First-principles data

| Compound | Space group | Theory | Result | observed |
|---|---|---|---|---|
| LaLu2NiAl3Ge2 | Amm2 | r2SCAN | crystal density 7.317 g/cc; mean nearest-neighbour distance 2.672 angstrom; cell length a 4.171 angstrom; b lattice parameter 12.15 angstrom; length of lattice vector c 6.933 angstrom; average distance d$_{avg}$ from Lu to the 11 nearest atoms 3.083 angstrom | - |
| Rb$_{2}$TiBr$_{2}$Cl$_{4}$ | I4/mmm, no. 139 | HSE06 | crystal density 3.121 g/cc; mean nearest-neighbour distance 2.667 angstrom; cell length a 7.299 angstrom; length of lattice vector c 10.39 angstrom; mean nearest-neighbor distance d$_{NN}$(Br) 2.524 angstrom; mean nearest-neighbor distance d$_{NN}$(Cl) 2.331 angstrom | - |
| A-site-ordered perovskite Cu$_{3}$AgV$_{4}$O$_{12}$ | - | r2SCAN | crystal density 6.055 g/cc; mean nearest-neighbour distance 1.952 angstrom; cell length a 7.248 angstrom; average distance d$_{avg}$ from Cu to the 4 nearest atoms 1.962 angstrom; average distance d$_{avg}$ from Ag to the 4 nearest atoms 2.596 angstrom | a = 7.279 Å (300 K, diffraction) |
| Be$_{3}$HgTe$_{3}$S | R3m, no. 160 | HSE06 | crystal density 5.785 g/cc; mean nearest-neighbour distance 2.343 angstrom; cell length a 8.031 angstrom; length of lattice vector c 9.906 angstrom; average distance d$_{avg}$ from Te to the 4 nearest atoms 2.533 angstrom; average distance d$_{avg}$ from S to the 4 nearest atoms 2.300 angstrom | - |
| ordered KI$_{1.5}$Br$_{0.5}$ | C2/m, no. 12 | PBEsol | crystal density 3.004 g/cc; mean nearest-neighbour distance 3.110 angstrom; cell length a 9.525 angstrom; b lattice parameter 5.200 angstrom; length of lattice vector c 12.76 angstrom; angle β between the conventional lattice vectors a and c 109.4 ° | - |
| NiMoAlB2 | C2/m | r2SCAN | crystal density 6.418 g/cc; mean nearest-neighbour distance 2.023 angstrom; cell length a 6.547 angstrom; b lattice parameter 5.769 angstrom; length of lattice vector c 6.020 angstrom; angle β between the conventional lattice vectors a and c 112.3 ° | - |
| NbV$_{5}$CoRh | Pmm2, no. 25 | r2SCAN | crystal density 7.820 g/cc; mean nearest-neighbour distance 2.418 angstrom; cell length a 4.741 angstrom; b lattice parameter 4.766 angstrom; length of lattice vector c 4.788 angstrom; average distance d$_{avg}$ from Nb to the 14 nearest atoms 2.780 angstrom | - |
| Sn$_{2}$Ge$_{8}$SeS$_{5}$Te$_{4}$ | Amm2, no. 38 | r2SCAN | crystal density 5.257 g/cc; mean nearest-neighbour distance 2.605 angstrom; cell length a 5.771 angstrom; b lattice parameter 5.771 angstrom; length of lattice vector c 29.74 angstrom; mean nearest-neighbor distance d$_{NN}$(Se) 2.590 angstrom | - |
| Sn3Pb | I-42d | r2SCAN | crystal density 8.074 g/cc; mean nearest-neighbour distance 3.049 angstrom; cell length a 8.456 angstrom; length of lattice vector c 6.482 angstrom; average distance d$_{avg}$ from Sn to the 6 nearest atoms 3.127 angstrom; average distance d$_{avg}$ from Pb to the 6 nearest atoms 3.213 angstrom | - |
| SrCaGeO$_{4}$ | Cmcm, no. 63 | HSE06 | crystal density 5.083 g/cc; mean nearest-neighbour distance 2.031 angstrom; cell length a 5.352 angstrom; b lattice parameter 12.05 angstrom; length of lattice vector c 5.354 angstrom; average distance d$_{avg}$ from Ca to the 9 nearest atoms 2.593 angstrom | - |
| Sn$_{4}$Zn$_{4}$Te$_{3}$Se$_{5}$ | Cmm2, no. 35 | rev-vdW-DF2 | crystal density 5.538 g/cc; mean nearest-neighbour distance 2.716 angstrom; cell length a 8.611 angstrom; b lattice parameter 8.761 angstrom; length of lattice vector c 12.04 angstrom; average distance d$_{avg}$ from Se to the 4 nearest atoms 2.727 angstrom | - |
| BaCa3Sr2Fe2O12 | P-4 | PBEsol | crystal density 4.614 g/cc; mean nearest-neighbour distance 2.015 angstrom; cell length a 5.607 angstrom; length of lattice vector c 8.430 angstrom; average distance d$_{avg}$ from Ba to the 12 nearest atoms 2.966 angstrom; average distance d$_{avg}$ from Ca to the 12 nearest atoms 2.891 angstrom | - |